Q: What does r²SCAN give for a sheet of InGaS₂ (space group P6₃mc) (1 layer thick) (remark: doubtful)?
A: The VBM depth below vacuum is 6.48 eV.

Q: What does PBEsol give for Na substituting for Hf in HfNb2CN2 (space group P-3m1) (1 in 4)?
A: The density of states N(E) averaged over approximately EF ± 0.4 eV is 0.280 states/eV per atom.

Task: estimate the PBE result for MnNiAgGa (space group P4mm).
Answer: a-axis lattice constant 2.870 Å, c 6.907 Å, mass density 8.500 g/cm3, mean nearest-neighbour distance 2.578 Å and minimum atomic pair distance r_min 2.463 Å

Q: What does PBEsol give for beta-RuP4 (space group P-1)?
A: The cell volume per atom is 15.3 Å³/atom.
When it is measured, the volume is 15.44 Å³/atom (diffraction).

Q: What does PBE give for Ga₃AlAs₄(11-20) surface (space group P3m1) (4.1 Å thick film)?
A: The mean nearest-neighbour distance is 2.433 Å, the z_max − z_min of the slab's atomic positions is 2.506 Å and the minimum atomic pair distance r_min is 2.426 Å.

Task: estimate the PBE result for ZrHf₃O₈(010) surface (space group Cmmm) (6.9 Å thick film).
Answer: electron affinity 3.67 eV

Q: What does HSE06@PBE give for InGaAlP₃(11-20) surface (space group P3m1) (4.0 Å thick film)?
A: The calculated band gap Eg is 2.70 eV.

Q: What does PBE give for LiRuGa2 (space group Fm-3m)?
A: The cell volume per atom is 14.0 Å³/atom.
In experiments on it, the volume is 14.03 Å³/atom (diffraction).

Task: estimate the LDA result for the neutral point defect V_N (next to 4 Ta and 2 W) in Ta₂W₂CN₃ (space group Cmm2) (32-atom supercell).
Answer: density of states N(E) averaged over approximately EF ± 0.4 eV 0.284 states/eV per atom

Task: estimate the PBE0@PBE result for SiGe(010) surface (space group Cm) (slab thickness 7.9 Å, H-passivated).
Answer: calculated band gap Eg 2.49 eV
Experiment gives Si0.5Ge0.5 (alloy, amorphous) an optical gap of 1.43 eV (film, hydrogenated a-Si,Ge:H, about 50 at.% Ge, magnetron sputtered, Tauc plot).

Q: What does HSE06@PBE give for GeSi₂N₄(010) surface (space group P2₁/m) (4.5 Å thick film)?
A: The calculated direct band gap is 2.026 eV.

Q: What does PBEsol give for Sc₂S₂Se(100) surface (space group I-4m2) (7.6 Å thick film)?
A: The electron affinity is 5.37 eV.

Q: What does HSEsol give for the neutral point defect V_C (4-fold site) in SnSi₂C₃ (space group Imm2) (30-atom supercell)?
A: The calculated widest gap in the density of states around EF is 1.074 eV and the calculated HOMO-LUMO energy gap ΔEHL is 0.910 eV.

Q: What does PBEsol give for a sheet of alpha-GeSe (space group Pnma) (3 layers)?
A: The electron affinity is 3.72 eV.
Experiment gives GeSe (Pnma) an electron affinity of 4.27 eV (ionisation energy less the band gap).

Q: What does LDA give for the (11-20) surface of InGaP2 (space group R-3m) (3.7 Å film)?
A: The density of states N(E) averaged over approximately EF ± 0.2 eV is 0.301 states/eV per atom.

Task: estimate the RPBE result for ScInO₃(0001) surface (space group R-3) (9.5 Å thick film) (remark: doubtful: it includes the strain energy of another functional's geometry).
Answer: surface energy 1.12 J m⁻²

Q: What does PBE+U give for manganese ferrite (MnFe₂O₄) (space group I4₁/amd)?
A: The maximum local spin moment is 4.211 Bohr magnetons.
Experimentally, MnFe2O4 (spinel, Fd-3m) has an ordered moment of 4.6 μB (for Mn, 4.2 K, tetrahedral A-site average, about 81% Mn, rest Fe, neutron diffraction).

Q: What does SevenNet-l3i5 (machine-learned potential) give for ScTaMo₄ (space group F-43m)?
A: The bulk modulus B is 235 GPa.

Task: estimate the revPBE result for the neutral point defect Ga_In in Cu₂InGaS₄ (space group I-4) (32-atom host supercell, chemical potentials taken from the elemental phases) (remark: doubtful: it includes the strain energy of another functional's geometry).
Answer: defect formation enthalpy ΔHf -0.34 eV

Task: estimate the PBE result for the neutral point defect Brᵢ in Bi₄O₄Cl₃Br (space group Amm2) (24-atom supercell).
Answer: largest atomic shift in the host crystal 2.564 Å

Task: estimate the rev-vdW-DF2 result for W₂GeSi₃(110) surface (space group P4mm) (9.2 Å thick film) (remark: doubtful).
Answer: density of states N(E) averaged over approximately EF ± 0.2 eV 0.507 states/eV per atom

Task: estimate the PET-OMAD-S (machine-learned potential) result for Rh₄SbAs (space group R-3m).
Answer: ΔHf -0.36 eV atom⁻¹

Q: What does PBE+D3 give for the point defect Pb_Al in InAlP₂ (space group P3m1) (1-in-9 replacement) (remark: doubtful)?
A: The total magnetic moment per cell is 0.451 Bohr magnetons and the maximum local spin moment is 0.048 Bohr magnetons.

Q: What does HSE06@PBE give for the (0001) surface plane of gallium(III) selenide (Ga₂Se₃) (space group P6₁22) (12.8 Å thick film)?
A: The VBM depth below vacuum is 6.34 eV.